Calculated properties

PBEsol predicts that Au4CuSi [P4/mmm] has an atomic volume of 17.3 A^3/atom.
PBEsol predicts that TaPd2P2 [P-3m1] has an in-plane ρ_0 × λ (⊥ c) of 11.97 10⁻¹⁶ Ω m², a c-axis resistivity scaling figure of merit (ρ_0λ) of 10.12 10⁻¹⁶ Ω m², a Poisson's ratio ν_H in the Hill approximation of 0.373, a speed of sound (longitudinal, polycrystalline) of 5.093 km/s, a polycrystalline transverse sound velocity of 2.288 km/s and a Debye temperature from elastic wave velocities of 309.0 K.
optB88-vdW gives LaGa2 [P6/mmm] a DOS within ~0.2 eV of E_F of 0.539 states/eV per atom and a mean magnitude of the group velocity on the Fermi surface of 4.567 10⁵ m/s.
vdW-DF3-opt1 predicts that TiTa3 [P4/mmm] has a calculated E_gap of 0.00 eV.
rev-vdW-DF2 predicts that Y3C [Immm] has a lowest q = 0 optical phonon frequency ν_opt (minus sign if imaginary) of 106.9 cm^-1.
LAK gives MgPt2In [I4/mmm] (-1.5% biaxial strain in the (001) plane) a DOS within ~0.2 eV of E_F of 0.201 states/eV per atom and a mean magnitude of the group velocity on the Fermi surface of 12.08 10⁵ m/s.
SG4 predicts that In4NAs3 [Cm] has an E_form of 0.01 eV/atom.
PET-OMat-S+D3(BJ) (machine-learned potential) gives W3MoS2Se6 [P3m1] (+0.75% biaxial strain in the (0001) plane) a strain energy of 1.544 meV/atom and a half-trace of the in-plane stress tensor (compression negative) of 1.696 GPa.
rVV10 gives black elemental phosphorus (-2.25% uniaxial strain along [100]) a lowest q = 0 optical phonon frequency ν_opt (minus sign if imaginary) of 132.2 cm^-1.
MVS gives Cd2MnI5Cl [Cm] (-1.5% uniaxial strain along [100]) a calculated E_gap of 2.57 eV.
LDA predicts that TiNbN2 [Pmm2] has a calculated E_gap of 0.00 eV.
WC predicts that SnSi5 [P3m1] (+1.5% biaxial strain in the (0001) plane) (remark: doubtful: the gap is so narrow that the bands may be crossed or inverted) has a calculated smallest direct gap of 0.256 eV.
MACE-MPA-0 (machine-learned potential) gives Cd3ZnTe4 [Pmm2] a Hill shear modulus of 13.52 GPa, a Hill Young's modulus E_H of 36.08 GPa, a highest zone-center phonon frequency of the computed cell of 156.1 cm^-1, a Poisson's ratio ν_H in the Hill approximation of 0.334, a speed of sound (longitudinal, polycrystalline) of 3.162 km/s and a polycrystalline transverse sound velocity of 1.578 km/s.
r2SCAN predicts that Ba2Rh4Ga2AsP [Amm2] has an atomic volume of 21.1 A^3/atom.
PBEsol gives CaRhO6Br [P312] a lowest q = 0 optical phonon frequency ν_opt (minus sign if imaginary) of 173.0 cm^-1.
r2SCAN+rVV10 gives WTe2 (tungsten(IV) telluride) [R3m] an atomic volume of 25.9 A^3/atom.
GFN1-xTB (tight binding) gives WMo2S5Te [P3m1] (+1% biaxial strain in the (0001) plane, other dimensions held) (remark: doubtful: it relaxed to a cell whose proportions differ from the given one's by over 8%) a lowest q = 0 optical phonon frequency ν_opt (minus sign if imaginary) of 18.87 cm^-1.
HSE06 predicts that ZrVSn [I4/mmm] has a lowest q = 0 optical phonon frequency ν_opt (minus sign if imaginary) of 94.96 cm^-1.
r2SCAN gives Pt3Pd3Ag3In2Ga [Cmm2] a K_0 of 149 GPa.
PET-OMAD-S (machine-learned potential) predicts that Ti2AuC [P63/mmc] has an E_form of -0.74 eV/atom.
PBEsol predicts that In2GaTe3 [P-3m1] (-1% biaxial strain in the (0001) plane) has a half-trace of the in-plane stress tensor (compression negative) of -0.623 GPa.
DD-r2SCANH predicts that LaOI [P4/nmm] has a calculated E_gap of 5.36 eV. As measured, it has an optical gap of 4.82 eV (powder, diffuse reflectance edge).
r2SCAN predicts that Mo2RuNi [Pmmm] has an E_form of 0.05 eV/atom.
optB88-vdW predicts that AuVO3 [Cm] has an atomic volume of 15.9 A^3/atom.
PBEsol predicts that Rb2YScS4 [P-3m1] has an E_form of -1.85 eV/atom.
r2SCAN gives AlBP2 [P-4m2] (-1.5% uniaxial strain along [110]) a calculated smallest direct gap of 1.000 eV.
r2SCAN predicts that MgS [F-43m] has a total energy with respect to the P42/mnm structure of -19.85 meV/atom.
r2SCAN predicts that ScPtLi2 [P4/mmm] (at 10 GPa) has a lowest q = 0 optical phonon frequency ν_opt (minus sign if imaginary) of 107.4 cm^-1.
PBEsol predicts that CsK2RhCl6 [R-3] (at 6 GPa) has an atomic volume of 23.4 A^3/atom.
HSE06 gives Ga2Al2TeS3Se2 [P1] an E_form of -0.83 eV/atom.
AM05 gives δ-AuSn [P6_3/mmc] a DOS within ~0.2 eV of E_F of 0.318 states/eV per atom, a mean magnitude of the group velocity on the Fermi surface of 11.44 10⁵ m/s, a direction-averaged Drude plasma frequency of 7.388 eV, an ω_p (basal plane) of 7.607 eV, an intraband plasma frequency ω_p (E ∥ c) of 6.930 eV and a bulk resistivity × MFP, directional mean of 10.89 10⁻¹⁶ Ω m².
LDA predicts that AgPtCu [P4/nmm] has a DOS within ~0.2 eV of E_F of 0.382 states/eV per atom.